Sc6SiSe3S2 (C2/m) by DFT (r2SCAN) => N(E) within ~0.4 eV of EF 0.445 states/eV per atom
PuPt2 (Fd-3m, cubic) by hybrid DFT (HSE06) => N(E) within ~0.4 eV of EF 0.834 states/eV per atom, near-EF spin polarization 55.02 %, maximum local spin moment 5.067 μB
CdMg3S3Se (Amm2, orthorhombic) by MS2 => volume per atom 24.0 Å^3/atom
Nb2W3Mo2 (R-3m, rhombohedral), neutral missing tungsten atom (next to 1 Mo, 3 Nb and 4 W), relative to the pure elements, supercell of 28 atoms by DFT (r2SCAN) => E_f 4.33 eV
Hf4NbCN4 (R3m, rhombohedral), neutral missing nitrogen atom (site 2 of 4), relative to the pure elements, supercell of 30 atoms by DFT-PBEsol (remark: doubtful: it relaxed to a cell whose proportions differ from the given one's by over 8%) => E_f 2.35 eV
MnHfSb2 (P-3m1, trigonal) by DFT-PBEsol => longitudinal sound velocity vl (polycrystalline) 3.836 km s⁻¹, polycrystalline transverse sound velocity 2.249 km s⁻¹, Debye temperature derived from elastic moduli 267.4 K
K3H2Cl (P-3m1) by DFT-PBEsol => volume per atom 25.0 Å^3/atom
MnFeCo2Ni6 (P2_1/m, monoclinic) by DFT (r2SCAN) => average nearest-neighbor distance around Fe (CN = 12) 2.495 Å, average nearest-neighbor distance around Co (CN = 12) 2.485 Å
Ir7Co (Fm-3m, cubic), nickel substituting for cobalt, 1 in every 4 substituted by DFT-PBEsol => substitution energy E_sub 0.02 eV
Ta2Pd4Au3 (C2/m, monoclinic) by MACE-MPA-0 (machine-learned potential) => VRH shear modulus G 73.17 GPa, polycrystalline Young's modulus (Hill) 195.7 GPa, polycrystalline Poisson's ratio ν (Hill average) 0.338, longitudinal sound velocity vl (polycrystalline) 4.379 km s⁻¹, polycrystalline transverse sound velocity 2.168 km s⁻¹, Debye temperature derived from elastic moduli 285.5 K
D019 MoIr3, cobalt substituting for iridium, 1 in every 18 substituted by r2SCAN+rVV10 (remark: doubtful: it includes the strain energy of another functional's geometry) => substitution energy E_sub 0.73 eV
gamma titanium aluminide, manganese substituting for aluminum, 1 in every 16 substituted by SevenNet-l3i5 (machine-learned potential) => substitution energy E_sub 0.95 eV
ScNi2Cu4 (I4/mmm) by DFT (r2SCAN) => volume per atom 12.5 Å^3/atom
(100) Rb2NiSb2 surface (Cmcm, orthorhombic), 7.3 Å thick by r2SCAN+rVV10 => ionisation energy 2.40 eV
Hf2Ni2Zn3 (C2/m, monoclinic) by PET-OMat-S (machine-learned potential) => formation energy -0.38 eV per atom
Cs2AgGaCl6 (Fm-3m, cubic) by hybrid DFT (HSE06) => formation energy -1.49 eV per atom
NiS2 (nickel disulfide) (P2_1/c, monoclinic) by r2SCAN+rVV10 => average spacing between adjacent layers 3.553 Å
Hf3Se (I-4), (110) surface, 15.3 Å film by DFT-PBEsol => average nearest-neighbor distance 2.707 Å, film thickness measured between the outermost atomic centers 13.43 Å, minimum interatomic distance 2.649 Å
Al2CO (aluminum monoxycarbide) (I-42d, tetragonal), (110) facet, 9.4 Å thick by DFT (LDA) => ionisation energy 5.22 eV
Y2ScInO (P4/mmm, tetragonal) by DFT-PBEsol => N(E) within ~0.4 eV of EF 0.644 states/eV per atom
Hf2TiCN2 (P-3m1, trigonal), neutral nitrogen on the carbon site, simulation box of 24 atoms by DFT (r2SCAN) => N(E) within ~0.4 eV of EF 0.326 states/eV per atom
(001) KSmF4 surface (Pnma, orthorhombic), 15.3 Å thick by hybrid DFT (HSE06) => ionisation energy 7.80 eV
ZrSe2 (zirconium diselenide) (P6_3mc, hexagonal), 2D sheet, layer number N = 1 by DFT (LDA) => electron affinity (EA) 5.39 eV [experiment: ZrSe2 (P-3m1): electron affinity = 5.02 eV ((001) face, photoemission threshold minus known band gap)]
K2SO3 (P-3m1) by HISS => computed maximum bandgap in the neighbourhood of the Fermi energy 7.062 eV, computed HOMO-LUMO gap 7.062 eV
Sr2MnWO6 (P2_1/c, monoclinic), neutral missing strontium atom, simulation box of 40 atoms by DFT (r2SCAN) (remark: not the ground state) => total spin magnetic moment of the cell 18 μB, maximum local spin moment 4.115 μB
LiFeCl4 (I-4, tetragonal) by DFT-PBEsol (remark: without LO-TO splitting) => highest phonon wavenumber at q = 0 (without LO–TO splitting) 373 cm^-1
Zr2Ta3WC6 (P-3m1, trigonal), neutral interstitial oxygen atom, simulation box of 36 atoms by DFT (r2SCAN) => N(E) within ~0.4 eV of EF 0.293 states/eV per atom
Y2Pd6P3 (P31m, trigonal), neutral interstitial phosphorus, simulation box of 33 atoms by DFT (r2SCAN) => maximum host-atom displacement 0.245 Å
Cs2CaCl2I2 (I4/mmm, tetragonal) by DFT-PBEsol => volume per atom 39.3 Å^3/atom
MgGaAs (C2, monoclinic) by DFT-PBEsol => formation energy -0.31 eV per atom
HgGa4As4S (Cm, monoclinic), neutral missing gallium atom (site 3 of 4), simulation box of 30 atoms by DFT (LDA) => computed HOMO-LUMO gap 0.000 eV
MgV2O5 (Cmcm, orthorhombic) by r2SCAN+D3(BJ) => formation energy -2.72 eV per atom